Formula, Space group, System, Theory, Calculated minimum direct band gap [eV], measured
MnAlSi, I4mm, -, LDA+SOC, 0.697, -
YGa2AlN4, I-4, -, LDA, 2.515, -
PtP2, C2/c, -, HSEsol, 0.791, -
K2MgH3F, Immm, +1% biaxial strain parallel to (001), HSE06, 5.028, -
Sn2Ge4SeTe5, P3m1, -, HISS, 1.032, -
CdBe3SeTe3, R3m, at 2 GPa, revPBE0, 3.534, -
LiAgB2Se4, I-4, -, HSE06, 2.935, -
strontium zinc oxide, P3121, in the BaZnO2 lattice, HISS, 4.284, "SrZnO2 (Pnma): band gap = 3.95 eV (nanostructure, optical absorption edge)"